compound  space group  case  expt.  functional  formation energy from the elements [eV/atom]
LaTa$_2$VO$_9$  P2$_1$  -  -  r2SCAN meta-GGA  -3.13
NiFe2O4  P4122  -  NiFe2O4 (alloy, Fd-3m): formation enthalpy -1071 kJ/mol, or -1.585 eV/atom (298.15 K, assessed experimental thermochemistry)  r2SCAN meta-GGA  -1.60
antiperovskite Ca$_3$PbO  Pm-3m  -  -  r2SCAN meta-GGA  -1.76
HfZr$_2$CTe  Cmcm  -  -  r2SCAN meta-GGA  -0.87
CsSc$_4$FeOsTe$_2$  Pmm2  -  -  r2SCAN meta-GGA  -0.81
ZrCuGe  I4/mmm  -  -  r2SCAN meta-GGA  -0.64
LaYTeO$_6$  P2$_1$2$_1$2$_1$  treated as non-magnetic  -  r2SCAN meta-GGA  -2.77
Mg2GeTe2Se2  C2  -  -  r2SCAN+rVV10  -0.72
Sn$_3$Sb$_2$Te$_3$  R3m  -  -  r2SCAN+rVV10  -0.20
Ca3Ga2Te2O12  I-42d  -  -  r2SCAN meta-GGA  -2.14
PtCu$_8$  P-3m1  -  -  r2SCAN meta-GGA  -0.08
AgTaF$_8$  P-1  -  -  r2SCAN+rVV10  -2.52
Zn$_{16}$GaZr$_{18}$N$_{36}$  P3m1  -  -  r2SCAN meta-GGA  -1.10
Al$_{34}$(NH)$_4$(NH$_2$)N$_{31}$  Cm  -  -  r2SCAN meta-GGA  -1.47
Ta2NbO4(PO4)2F  P21/c  -  -  r2SCAN+rVV10  -2.86
TlBaZr$_2$O$_6$  Fm-3m  -  -  r2SCAN meta-GGA  -2.95